Simulation summary

When AuCO3 in R-3c is calculated with rSCAN (remark: doubtful: it includes the strain energy of another functional's geometry), the formation energy from the elements is -0.67 eV per atom. When IrCo2Ni2 in P4/n (2 + 2 superlattice) is calculated with r2SCAN (remark: doubtful: it includes the strain energy of another functional's geometry), the formation energy from the elements is 0.01 eV per atom. When Co1 Mo1 Ti1 W1 in Imm2, orthorhombic is calculated with r2SCAN, the formation energy from the elements is 0.00 eV per atom. When C2 Cd1 Hg1 N4 in R-3m, rhombohedral (superlattice period 2 + 2) is calculated with r2SCAN, the formation energy from the elements is 0.21 eV per atom. We ran SG4 on ordered InSe0.5S0.5 in P4/mmm, tetragonal (superlattice period 3 + 3) and found that its formation energy from the elements is -0.40 eV per atom. We ran PBEsol on Cr2 Rh5 Ru5 in Pmma, orthorhombic (superlattice period 2 + 2) and found that its formation energy from the elements is 0.03 eV per atom. When 1T-TaSe2 in P-3m1 is calculated with rev-vdW-DF2, the formation energy from the elements is -0.79 eV per atom. We ran optPBE-vdW on Cu3Au-type NbIr3 and found that its formation energy from the elements is -0.63 eV per atom. We ran RPA@r2SCAN on Au1 C2 Rb1 in P4/mmm, tetragonal and found that its formation energy from the elements is 0.16 eV per atom. As measured, Sb1 Sc1 (Fm-3m) has a formation enthalpy of -224 kJ/mol (298 K, direct synthesis calorimetry). When Sb1 Sc1 in P63/mmc, hexagonal is calculated with PBEsol, the formation energy from the elements is -0.97 eV per atom. When Ag1 Au1 F2 O4 Sr4 in C2/m, monoclinic is calculated with r2SCAN, the formation energy from the elements is -2.54 eV per atom. When Ni4 Si1 in Cmmm, orthorhombic is calculated with RPA@r2SCAN, the formation energy from the elements is -0.09 eV per atom.